Calculated properties

At the DFT (PBE) level, Hf4Os3Ir (Im-3m) shows a ΔEf of -0.70 eV/atom.

At the r2SCAN+rVV10 level, Tb7MnI12 (R-3, no. 148) shows a volume per atom of 36.9 Å³ per atom.

According to a learned potential, which relaxed it where DFT didn't, EuZr2As2 (R-3m, no. 166) has a volume after relaxation with a machine-learning potential only of 23.57 Å³ per atom, a formation energy ΔEf predicted by a machine-learned interatomic potential (MLIP) for its own relaxed structure of -0.906 eV/atom and a MLIP E_hull (MLIP-relaxed structure) of 327 meV/atom.

According to DFT (r2SCAN), BaCu6As2 (P4/mmm) has a mass per unit volume of 7.29 g/cm^3, an energy relative to competing phases of 14 meV/atom, an energy of cohesion of 3.79 eV/atom and a DOS at EF of 0.33 per eV per atom.

At the r2SCAN+rVV10 level, Tl4CaTe3 (I4/mcm) shows a mass per unit volume of 8.10 g/cm^3 and an energy of cohesion of 3.12 eV/atom.

According to DFT (r2SCAN), TiRh2Pd2 (Cmmm, no. 65) has a mass per unit volume of 10.80 g/cm^3, an energy relative to competing phases of 0 meV/atom, an energy of cohesion of 5.31 eV/atom and a DOS at EF of 0.71 per eV per atom.

According to r2SCAN+U, Cr2F7 (C2/c, no. 15) has a mass per unit volume of 3.27 g/cm^3 and an energy relative to competing phases of 23 meV/atom.

At the DFT (PBE) level, NaTi2Cl6 (Fdd2, no. 43) shows a mass per unit volume of 2.51 g/cm^3, an energy relative to competing phases of 49 meV/atom, an energy of cohesion of 3.87 eV/atom and a DOS at EF of 0.56 per eV per atom.

According to r2SCAN+U, KMn3O6 (P21/c) has a bulk modulus of 60 GPa.

According to DFT (r2SCAN), Ir2BeGa (Fm-3m, no. 225) (NSP calculation) has an elastic shear modulus of 119 GPa and a modulus of elasticity in tension of 310 GPa.

According to hybrid DFT (HSE06), Ba3BeSe4 (I-43m) has a calculated smallest direct band-gap energy Eg,dir of 2.81 eV.

At the hybrid DFT (HSE06) level, ZnTe shows a calculated smallest direct band-gap energy Eg,dir of 2.24 eV. Experimentally, it has a band gap of 2.39 eV (2 K).

According to DFT (PBE), CdHfO3 (R32, no. 155) has a ΔEf of -2.43 eV/atom.

According to DFT (r2SCAN), ZrSnTe (P4/nmm, no. 129) has a mass per unit volume of 7.61 g/cm^3, an energy relative to competing phases of -31 meV/atom, an energy of cohesion of 4.52 eV/atom and a DOS at EF of 0.22 per eV per atom. In the lab, it shows a density of 7.826 g/cm³ (tetragonal, calculated from X-ray cell).

At the r2SCAN+rVV10 level, NaSc2I6 (P3, no. 143) shows a maximum on-site magnetic moment of 0.30 Bohr magnetons, a magnetization of 0.00 T and an E(lowest non-FM order) − E(FM) of -26 meV per magnetic atom.

According to DFT (PBE), PbSeO3 (P21/c) has a volume per atom of 17.7 Å³ per atom. In experiments on PbSeO3 (P21/m), the volume is 15.93 Å³/atom (diffraction).

At the hybrid DFT (HSE06) level, tetragonal ZrOS (P4/nmm, no. 129) shows a calculated smallest direct band-gap energy Eg,dir of 1.60 eV and a mass per unit volume of 5.68 g/cm^3. Experimentally, ZrOS (cubic, P213) has a density of 4.87 g/cm³.

At the hybrid DFT (HSE06) level, MgHfS2 (P63/mmc, no. 194) shows a calculated smallest direct band-gap energy Eg,dir of 0.72 eV.

At the r2SCAN+rVV10 level, CaBiO2Cl (Cmcm, no. 63) shows a total magnetic moment per atom of 0.00 μB/atom.

According to DFT (r2SCAN), Fe3VO6 (R3, no. 146) has a maximum on-site magnetic moment of 3.71 Bohr magnetons, a magnetization of 0.35 T and an E(lowest non-FM order) − E(FM) of -116 meV per magnetic atom.

At the r2SCAN+D4 level, SbAsClF7 (P-1, no. 2) shows a volume per atom of 17.1 Å³ per atom.

At the hybrid DFT (HSE06) level, Cd3TeSe2I4 (Pm, no. 6) shows a total magnetic moment per atom of 0.00 μB/atom.

At the DFT (PBE) level, LaNi4B4 (P42/n, no. 86) shows a ΔEf of -0.39 eV/atom.

According to DFT (PBE), WC-type NbN has a total magnetic moment per atom of 0.00 μB/atom.

At the r2SCAN+U level, Ho2CoPa4O14 (P42/mnm, no. 136) (remark: 4f levels left out) shows a calculated smallest direct band-gap energy Eg,dir of 3.21 eV.

According to DFT (r2SCAN), NbPdP (Pnma) has a volume per atom of 14.8 Å³ per atom.

At the HSEsol level, NbS2I2 (C2/m, no. 12) shows a calculated E_gap of 2.21 eV.

At the DFT (r2SCAN) level, SrNi2Si2 (I4/mmm, no. 139) shows a volume per atom of 16.7 Å³ per atom.

According to r2SCAN+U, Ca3Fe2O6 (I4/mmm, no. 139) has a maximum on-site magnetic moment of 3.71 Bohr magnetons, a magnetization of 0.00 T and an E(lowest non-FM order) − E(FM) of -236.9 meV per magnetic atom.

According to hybrid DFT (HSE06), LuOCl (R-3m, no. 166) has a calculated E_gap of 6.14 eV.

At the r2SCAN, harmonic level, KNaHgTe2 (I-4m2, no. 119) (element: K) shows a lowest optical phonon frequency ω_opt(Γ) in r2SCAN (< 0 if imaginary) of 51 cm⁻¹, a frequency of the top phonon branch at Γ at the r2SCAN level, ignoring LO-TO splitting of 201 cm⁻¹, a r2SCAN minimum phonon frequency ω_min over cell-doubling modes (< 0 if imaginary) of 8 cm⁻¹, a softest unstable phonon frequency calculated with the r2SCAN functional (negative, or 0 if there is none) of 0 cm⁻¹, a r²SCAN maximum phonon frequency ω_max of 207 cm⁻¹ and an average phonon frequency (r2SCAN) of 91 cm⁻¹.

At the RPBE level, Na3La3Mo20S46 (P1, no. 1) (compare: mixture) shows a V_RPBE of 26.08 Å³ per atom and a ΔEf (RPBE) of -0.955 eV/atom.